First-principles data

compound, symmetry, system, experimental value, method, volume [Å³ per atom]
AuCu3-type In₃Y, Pm3̄m, -, volume 24.33 Å³/atom (diffraction), PBE, 24.9
YNaCs₂Cl₆, Fm3̄m, -, volume 30.97 Å³/atom (diffraction), PBEsol, 30.2
TiN, -, "(110) biaxial strain, ε = -0.5%", unstrained TiN (Fm-3m): volume 9.49 Å³/atom (diffraction), SevenNet-0 (machine-learned potential), 9.6
Al₆P₅N, P31m, -, -, PBEsol, 18.3
cubic SnMg₂, -, at 1.5 gigapascals, SnMg2 (Fm-3m) at ambient pressure: volume 25.80 Å³/atom (diffraction), LAK, 25.7
Au₃AgMg₄, Im3̄m, -, -, PBEsol, 17.3
layered CoLiO₂, R3̄m, at 15 gigapascals, CoLiO2 (R-3m) at ambient pressure: volume 8.06 Å³/atom (diffraction), PBE, 7.6
InAuPdSn, P3m1, -, -, PBEsol, 20.8
TlNaO₂, R3̄m, "(0001) biaxial strain, ε = -3%", -, PBEsol+D3(BJ), 12.7
brucite (MgH₂O₂), -, -, volume 8.20 Å³/atom (diffraction), r²SCAN+D3(BJ), 7.7
SiC, P3m1, "(0001) biaxial strain, ε = -0.75%", unstrained SiC (R3m): volume 10.33 Å³/atom (diffraction), GFN1-xTB (tight binding), 11.4
half-Heusler NiScSb, -, -, -, rSCAN, 18.7